CdGa2SnAs4 [I-42m] was studied in r2SCAN meta-GGA, where its lattice parameter along the a axis equals 5.880 Å, its unit-cell edge length c equals 11.79 Å, its ρ_calc equals 5.461 g cm⁻³ and its mean nearest-neighbour distance equals 2.517 Å.
Within HSE06+D3, SnIBr2 [C2/m] (-2% (001) biaxial strain) is found to have a lattice parameter along the a axis of 7.270 Å, a lattice parameter b of 12.14 Å, a unit-cell edge length c of 8.718 Å, a ρ_calc of 3.711 g cm⁻³, a mean nearest-neighbour distance of 2.516 Å and a minimum first-shell distance around Br of 2.468 Å.
Within r2SCAN meta-GGA, Mn3Cu2Zn3 [Immm] is found to have a lattice parameter along the a axis of 3.726 Å, a lattice parameter b of 3.907 Å, a unit-cell edge length c of 14.95 Å, a ρ_calc of 7.446 g cm⁻³ and a mean nearest-neighbour distance of 2.588 Å.
HfZrSe2Te2 [P-3m1] (+1% (0001) biaxial strain) was studied in r²SCAN+D3(BJ), where its lattice parameter along the a axis equals 3.911 Å, its unit-cell edge length c equals 25.82 Å, its ρ_calc equals 6.631 g cm⁻³, its mean nearest-neighbour distance equals 2.754 Å, its minimum first-shell distance around Te equals 2.889 Å and its longest Te–neighbour distance in the first coordination sphere equals 2.915 Å.
Within r2SCAN meta-GGA, SnGeSe2 [P4/mmm] is found to have a lattice parameter along the a axis of 4.125 Å, a unit-cell edge length c of 5.833 Å, a ρ_calc of 5.843 g cm⁻³ and a mean nearest-neighbour distance of 2.916 Å.
Pd6Au5Ag [P2/m] was studied in DFT (PBEsol), where its lattice parameter along the a axis equals 4.873 Å, its lattice parameter b equals 5.609 Å, its unit-cell edge length c equals 6.880 Å, its ρ_calc equals 15.29 g cm⁻³, its mean nearest-neighbour distance equals 2.799 Å and its conventional unit-cell parameter β equals 90.32 degrees.
Within r2SCAN meta-GGA, foordite SnNb2O6 (+4.5% (001) biaxial strain) is found to have a lattice parameter along the a axis of 17.95 Å, a lattice parameter b of 5.109 Å, a unit-cell edge length c of 5.419 Å, a ρ_calc of 5.357 g cm⁻³, a mean nearest-neighbour distance of 1.928 Å and a minimum first-shell distance around Nb of 1.845 Å. Experimentally, SnNb2O6 (C2/c) has a = 17.12 Å (film, 20 nm, X-ray diffraction, on the paper's own axes).
Mg3Hg4Se2Te5 [R3m] (-1.6% uniaxial strain along [0001]) was studied in HSE06 hybrid DFT, where its lattice parameter along the a axis equals 4.543 Å, its unit-cell edge length c equals 75.84 Å, its ρ_calc equals 6.141 g cm⁻³, its mean nearest-neighbour distance equals 2.730 Å, its minimum first-shell distance around Te equals 2.772 Å and its longest Te–neighbour distance in the first coordination sphere equals 2.834 Å.
InGa2Al3As6 [R3] was studied in r2SCAN meta-GGA, where its lattice parameter along the a axis equals 7.016 Å, its unit-cell edge length c equals 19.99 Å, its ρ_calc equals 4.588 g cm⁻³ and its mean nearest-neighbour distance equals 2.467 Å.
Cr2Co3 [I4/mmm] (under an applied pressure of 5 GPa) was studied in DFT (PBEsol), where its lattice parameter along the a axis equals 2.427 Å, its unit-cell edge length c equals 17.23 Å, its ρ_calc equals 9.189 g cm⁻³, its mean nearest-neighbour distance equals 2.426 Å, its minimum first-shell distance around Cr equals 2.427 Å and its longest Cr–neighbour distance in the first coordination sphere equals 2.437 Å.
Within r2SCAN meta-GGA, Bi3SbO2S4 [Cm] (at 3 GPa) is found to have a lattice parameter along the a axis of 10.76 Å, a lattice parameter b of 3.908 Å, a unit-cell edge length c of 10.63 Å, a ρ_calc of 7.042 g cm⁻³, a mean nearest-neighbour distance of 2.404 Å and a minimum first-shell distance around O of 2.182 Å.
Fe3Sn4 [C2/m] was studied in r2SCAN meta-GGA, where its lattice parameter along the a axis equals 12.49 Å, its lattice parameter b equals 4.205 Å, its unit-cell edge length c equals 5.344 Å, its ρ_calc equals 8.001 g cm⁻³, its mean nearest-neighbour distance equals 2.619 Å and its conventional unit-cell parameter β equals 108.2 degrees.
Within r2SCAN meta-GGA, Mg5MnPt6 [Immm] (remark: not the ground state) is found to have a lattice parameter along the a axis of 4.187 Å, a lattice parameter b of 7.009 Å, a unit-cell edge length c of 12.56 Å, a ρ_calc of 12.13 g cm⁻³ and a mean nearest-neighbour distance of 2.719 Å.
Within HSE06 hybrid DFT, Zr4Pt4SnGeSi2 [Pm] (uniaxial strain ε = -1.2% along [001]) is found to have a lattice parameter along the a axis of 7.566 Å, a lattice parameter b of 4.381 Å, a unit-cell edge length c of 7.475 Å, a ρ_calc of 9.874 g cm⁻³, a mean nearest-neighbour distance of 2.617 Å and a minimum first-shell distance around Ge of 2.663 Å.
Within DFT (PBEsol), Pt2Ag3 [I4/mmm] is found to have a lattice parameter along the a axis of 2.780 Å, a unit-cell edge length c of 20.51 Å, a ρ_calc of 14.96 g cm⁻³ and a mean nearest-neighbour distance of 2.780 Å.
C5H4N2O3Se2 [P-1] (under an applied pressure of 6 GPa) was studied in HSE06+D3, where its lattice parameter along the a axis equals 5.646 Å, its lattice parameter b equals 7.137 Å, its unit-cell edge length c equals 8.488 Å, its ρ_calc equals 3.181 g cm⁻³, its mean nearest-neighbour distance equals 1.246 Å and its minimum first-shell distance around C equals 1.217 Å.